orthorhombic WPt [Pmma] was studied in rev-vdW-DF2, where its density of states N(E) averaged over approximately EF ± 0.2 eV equals 0.652 states/eV per atom and its mean Fermi velocity ⟨vF⟩ equals 3.959 10⁵ m/s. The (111) surface of L12 Fe3Ga [Pm-3m] (6.2 Å film) was studied in DFT (PBEsol), where its density of states N(E) averaged over approximately EF ± 0.2 eV equals 1.173 states/eV per atom, its spin polarization near EF equals -48.80 % and its largest local magnetic moment (spin contribution) equals 2.387 Bohr magnetons. Within DFT-LDA, rhombohedral MnPSe3 [R-3] (remark: not the ground state) is found to have a density of states N(E) averaged over approximately EF ± 0.2 eV of 0.416 states/eV per atom, a spin polarization near EF of 47.16 % and a largest local magnetic moment (spin contribution) of 4.201 Bohr magnetons. Measurements on it find an ordered moment of 4.74 μB (for Mn, 4.2 K, neutron powder diffraction). hexagonal In2Bi [P-6m2] was studied in DFT (PBE), where its density of states N(E) averaged over approximately EF ± 0.2 eV equals 0.460 states/eV per atom and its mean Fermi velocity ⟨vF⟩ equals 10.10 10⁵ m/s. The (010) surface plane of orthorhombic Zr2PtNi [Amm2] (film thickness 6.7 Å) was studied in DFT (PBEsol), where its density of states N(E) averaged over approximately EF ± 0.2 eV equals 0.921 states/eV per atom. The (110) surface plane of orthorhombic CoNi2Cu [Pmm2] (film thickness 8.0 Å) was studied in DFT (PBEsol), where its density of states N(E) averaged over approximately EF ± 0.2 eV equals 1.246 states/eV per atom, its spin polarization near EF equals -70.59 % and its largest local magnetic moment (spin contribution) equals 1.761 Bohr magnetons. Within PBE+D3, a sheet of CuSe [P4/nmm] (1 layer) is found to have a density of states N(E) averaged over approximately EF ± 0.2 eV of 0.589 states/eV per atom. Within DFT (PBEsol), the (110) surface plane of tetragonal ordered W0.5Mo0.5Ge0.5Si1.5 [P4mm] (film thickness 4.6 Å) is found to have a density of states N(E) averaged over approximately EF ± 0.2 eV of 0.774 states/eV per atom. Within r2SCAN meta-GGA, SnGeSb2 [I-42d] is found to have a density of states N(E) averaged over approximately EF ± 0.2 eV of 0.496 states/eV per atom. Within DFT (PBE), a (010) film of WMoSi4 (about 8 Å thick ({001} on the underlying tetragonal axes), with Ge for the outermost Si) (remark: doubtful) is found to have a density of states N(E) averaged over approximately EF ± 0.2 eV of 0.587 states/eV per atom. Within DFT (PBEsol), MgLuYAl [F-43m] is found to have a density of states N(E) averaged over approximately EF ± 0.2 eV of 0.577 states/eV per atom, a mean Fermi velocity ⟨vF⟩ of 3.744 10⁵ m/s, a G_VRH of 37.92 GPa, an isotropic Young's modulus in the Voigt–Reuss–Hill (VRH) scheme of 94.08 GPa, an elastic stiffness constant C11 of 82.48 GPa and an elastic stiffness constant C12 of 49.41 GPa. Within DFT (PBEsol), L12 Fe3Ni [Pm-3m] is found to have a density of states N(E) averaged over approximately EF ± 0.2 eV of 1.429 states/eV per atom, a spin polarization near EF of 15.72 % and a largest local magnetic moment (spin contribution) of 1.860 Bohr magnetons. The (010) surface plane of orthorhombic Ru2Pt [Immm] (film thickness 7.6 Å) was studied in LDA+SOC, where its density of states N(E) averaged over approximately EF ± 0.2 eV equals 1.434 states/eV per atom. Within DFT (PBE), the (001) surface plane of monoclinic TiMo [P21/m] (film thickness 15.2 Å) is found to have a density of states N(E) averaged over approximately EF ± 0.2 eV of 1.299 states/eV per atom. Within DFT (PBEsol), the (100) surface plane of MnP-type NiSi [Pnma] (film thickness 10.4 Å) is found to have a density of states N(E) averaged over approximately EF ± 0.2 eV of 0.403 states/eV per atom. Within DFT (PBE), the (111) surface plane of fcc Au (film thickness 9.6 Å) is found to have a density of states N(E) averaged over approximately EF ± 0.2 eV of 0.314 states/eV per atom.